yttrium bromide (R-3); r²SCAN; r2SCAN high-frequency relative permittivity: 3.31
ClOPtS₂Tm (P-3m1); HSE06 (remark: 4f levels left out); calculated minimum direct energy gap: 1.56 eV
LiMnSe2 (I41/amd); r²SCAN, from the Fermi surface; average Drude plasma frequency: 3.40 eV
Zn2SeCl2 (I-4m2); r²SCAN+rVV10; formation energy per atom: -1.16 eV atom⁻¹
Ra5Ba (Cmmm); r²SCAN; formation energy per atom: 0.00 eV atom⁻¹
CdAlCl4 (C2/m); r²SCAN+rVV10; density: 2.71 g cm⁻³; energy above the lowest-energy combination of other phases: 41 meV per atom; cohesion energy: 3.27 eV atom⁻¹
GePd₂Se₂Si (Pc); r²SCAN+rVV10; net spin moment: 0.00 μ_B/atom
antimony(III) oxyfluoride (P2₁); r²SCAN+rVV10; bulk modulus B_0: 24 GPa
ordered Hg₀.₅Cd₀.₅I₂ (Pban); r²SCAN; conduction-band density of states effective mass: 0.27 m_e; minimum directional electron effective mass: 0.25 m_e; effective electron mass m_n* in the direction of largest mass: 0.32 m_e; CB to CB+1 separation ΔE at the CBM k-point: 0.86 eV; density of states effective mass of holes m_dh: 2.24 m_e; hole effective mass in the lightest direction: 1.06 m_e
La3Ac3B2N7 (Cm); r²SCAN+rVV10; formation energy per atom: -1.51 eV atom⁻¹
H₄Na₂Zn (Fd-3m); r²SCAN; net spin moment: 0.00 μ_B/atom
germanium diiodide (Pnma); r²SCAN+rVV10 (remark: without LO-TO splitting); highest-frequency Γ mode without LO–TO splitting: 172 cm^-1
KPd₂Se₃ (R-3m); HSE06; calculated minimum direct energy gap: 1.13 eV
Ba₃Ge₃Sr₂ (Cmcm); r²SCAN; volume: 37.1 Å³ per atom
O₄PtU (C2/m), temperature: 600, doping: 20; r²SCAN; two-signed Seebeck coefficient at 600 K: -459 μV K⁻¹; hole power factor ratio, most favourable axis to randomly oriented grains: 1.91
Ge₂O₈SiTi (C2), gap: G0W0; the Bethe-Salpeter equation (on r²SCAN's bands, from G0W0's gap); calculated lowest dipole-allowed excitonic transition energy (using the G_0W_0 gap): 5.82 eV
As₃LaNaNi₃O (P4/nmm); r²SCAN; net spin moment: 0.00 μ_B/atom
La₂Sb₃Sr₂ (I-4); r²SCAN; net spin moment: 0.00 μ_B/atom
NNiSr (P4₂/mmc); r²SCAN+rVV10; density: 5.42 g cm⁻³; cohesion energy: 4.55 eV atom⁻¹
AlO₃Rh (P6₃/mmc), temperature: 300, grain: 20; r²SCAN; largest principal value of the r2SCAN BTE lattice thermal conductivity tensor at 300 K: 102.90 W m⁻¹ K⁻¹; smallest eigenvalue of the κ_L tensor at 300 K (r2SCAN-BTE): 49.98 W m⁻¹ K⁻¹; κ_L anisotropy (max/min) at 300 K from the r²SCAN phonon BTE: 2.06; isotopically pure average lattice thermal conductivity at 300 K (r2SCAN, BTE): 85.35 W m⁻¹ K⁻¹; ⟨Γ/ω⟩ (phonon BTE, r2SCAN, 300 K): 0.5 %; Wigner coherence term as a fraction of the total lattice thermal conductivity at 300 K (r2SCAN, Boltzmann transport): 0.0 %
I₆MgPt (P312); optB86b-vdW; energy above the lowest-energy combination of other phases: 2 meV per atom
GeLi₂O₄Rb₂ (P-1); HSE06 (remark: without LO-TO splitting); highest-frequency Γ mode without LO–TO splitting: 775 cm^-1
AsSr₂ (R-3m); r²SCAN; density: 3.07 g cm⁻³; energy above the lowest-energy combination of other phases: 74 meV per atom; N(E_F): 0.50 per eV per atom
HfLiRbSe₃ (Cmcm); r²SCAN (remark: without LO-TO splitting); highest-frequency Γ mode without LO–TO splitting: 455 cm^-1
Ti4Au3Cd5 (P4/mmm); r²SCAN+rVV10, from the Fermi surface; average Drude plasma frequency: 4.12 eV
Li5Mg3Pd5Ge5 (R3m); r²SCAN, from the optical spectrum; Drude plasma frequency: 6.16 eV
Li₄Pb₇ (Immm); PBE; volume: 26.3 Å³ per atom
Y3V2N6 (I4/mmm); PBEsol; volume: 11.9 Å³ per atom
MnRbSe₂ (I-4m2); r²SCAN; volume: 28.4 Å³ per atom
cesium hydride (Cmcm); r²SCAN+rVV10; volume: 28.2 Å³ per atom; vs observed: CsH (Fm-3m): volume = 32.40 Å³/atom (diffraction)
AuLaO₂ (R-3m); r²SCAN; net spin moment: 0.00 μ_B/atom
Tl2SeCl6 (Fm-3m); r²SCAN+rVV10; volume: 26.0 Å³ per atom